DFT results

a S2 Sn1 Sr1(110) slab (P2<sub>1</sub>/m, #11) (film thickness 8.8 Å) was studied in HISS, where its computed smallest direct gap equals 1.575 eV. a calcium orthostannate(100) slab (Pbam, #55) (film thickness 14.3 Å) was studied in HSE12s, where its computed smallest direct gap equals 3.323 eV. Measurements on bulk Ca2SnO4 (Pbam) find a band gap of 5.05 eV. A thin film exposing the (010) face of Al2 As3 B1 (roughly 11 angstroms thick, using the ordered phase's crystallographic axes, outermost arsenic atoms replaced by phosphorus) was studied in HSE12s, where its computed smallest direct gap equals 1.464 eV. Within HSE06 hybrid DFT, a Cu3 La2 O6 Y1(110) slab (C2/m, #12) (film thickness 10.8 Å) is found to have a computed smallest direct gap of 3.670 eV. Within HSE06 hybrid DFT, a Ba1 Bi1 H1 Mg1(100) slab (P4/nmm, #129) (film thickness 7.1 Å) is found to have a computed smallest direct gap of 1.342 eV. An ultrathin sheet of P1 S2 Se1 Zn1 (C2/m, #12) (2 monolayers) was studied in HSE06+D3, where its computed smallest direct gap equals 3.270 eV. a cadmium cyanamide(11-20) slab (R-3m, #166) (film thickness 8.8 Å) was studied in DFT-LDA, where its computed smallest direct gap equals 2.161 eV. Ag1 Ca1 S3 Y1 (P2<sub>1</sub>/m, #11) was studied in HLE17, where its computed smallest direct gap equals 1.844 eV. A sheet of α-SnO (P4/nmm) (1 layer) was studied in r2SCAN+D3(BJ), where its computed smallest direct gap equals 3.652 eV. In the lab, bulk SnO (P4/nmm) shows a smallest direct gap of 2.27 eV. Within HSE06 hybrid DFT, an ordered Hg<sub>0.4</sub>Zn<sub>0.6</sub>Te(11-20) slab (R3m, #160) (film thickness 4.4 Å) is found to have a computed smallest direct gap of 2.584 eV. Within HSE03, an ordered Hg<sub>0.2</sub>Zn<sub>0.8</sub>Te(100) slab (Imm2, #44) (film thickness 4.3 Å) is found to have a computed smallest direct gap of 2.675 eV. Within HSEsol, a Ge5 Si1(10-11) slab (P-62m, #189) (8.8 Å layer with hydrogen surface passivation) is found to have a computed smallest direct gap of 2.099 eV. Within MS1, an Al1 B2 Ga2 P5(010) slab (Cm, #8) (film thickness 5.3 Å) is found to have a computed smallest direct gap of 0.390 eV. Within HSE06 hybrid DFT, a cadmium diarsenide(100) slab (Pna2<sub>1</sub>, #33) (film thickness 10.3 Å) is found to have a computed smallest direct gap of 1.913 eV. an ordered Mg<sub>0.25</sub>Cd<sub>0.25</sub>Hg<sub>0.5</sub>Te(11-20) slab (R3m, #160) (film thickness 9.2 Å) was studied in HSE06 hybrid DFT, where its computed smallest direct gap equals 1.806 eV. Within r2SCAN meta-GGA, the (110) surface of RaF2 (Fm-3m) (9.0 Å film) is found to have a computed smallest direct gap of 6.046 eV. An ultrathin sheet of As1 S2 (C2, #5) (2 monolayers) was studied in r2SCAN+D3(BJ), where its computed smallest direct gap equals 2.421 eV. Within HSEsol, a thin film exposing the (11-20) face of Cs2 I3 K1 (film thickness ~10 Å, {110}-oriented with respect to the parent cubic axes, Na in place of the outermost Cs) is found to have a computed smallest direct gap of 3.905 eV. Within r2SCAN+D3(BJ), the (010) surface of Cu2ZnSiS3Se (Cm) (7.4 Å film) is found to have a computed smallest direct gap of 1.975 eV. Within HSE12, CsCaSbCl6 (P312) is found to have a computed smallest direct gap of 4.740 eV. an ordered Cd<sub>0.25</sub>Hg<sub>0.75</sub>Se<sub>0.5</sub>Te<sub>0.5</sub>(11-20) slab (R3m, #160) (film thickness 6.7 Å) was studied in DFT (PBEsol), where its computed smallest direct gap equals 0.859 eV. Cu1 Hf1 S3 Tl1 (Cmcm, #63) was studied in HSE06 hybrid DFT, where its computed smallest direct gap equals 1.801 eV. barium calcium tungstate (C2/m, #12) was studied in HSE06 hybrid DFT, where its computed smallest direct gap equals 4.329 eV. In the lab, Ba2CaWO6 (I4/m) shows a band gap of 3.6 eV (powder, diffuse reflectance). An ultrathin sheet of scandium oxyiodide (C2/m, #12) (1 layer thick) was studied in HSE06+D3, where its computed smallest direct gap equals 3.328 eV. a Ca1 O8 V2 Zr1(100) slab (I-4m2, #119) (film thickness 3.5 Å) was studied in GW (G0W0@r2SCAN), where its computed smallest direct gap equals 6.257 eV. Within HSE06 hybrid DFT, a ramsdellite-type titanium dioxide(100) slab (film thickness 18.8 Å) is found to have a computed smallest direct gap of 4.341 eV. As measured, bulk TiO2 (anatase, I41/amd) has a smallest direct gap of 3.98 eV (experiment quoted from earlier work). An ultrathin sheet of ordered WSe<sub>1.5</sub>Te<sub>0.5</sub> (P2/m, #10) (2 monolayers) was studied in sX-LDA, where its computed smallest direct gap equals 1.526 eV. Within GAM, Pb2 Se3 Tl2 (C2/m, #12) is found to have a computed smallest direct gap of 0.839 eV. At3 La1 (Cmcm, #63) was studied in HSE06+D3(BJ), where its computed smallest direct gap equals 2.403 eV and its hole mass (harmonic mean over directions) equals 0.441 m_e. Within optB86b-vdW, a sheet of GeBi2S4 (R-3m) (2 layers) is found to have a computed smallest direct gap of 0.850 eV. The (010) surface of Ga2Al3AsSb4 (Cm) (4.3 Å film) was studied in sX-LDA, where its computed smallest direct gap equals 1.796 eV. A thin film exposing the (11-20) face of Cu1 O2 Sc1 (around 10 angstroms thick, outermost scandium swapped out for yttrium) was studied in HSE06 hybrid DFT, where its computed smallest direct gap equals 2.903 eV.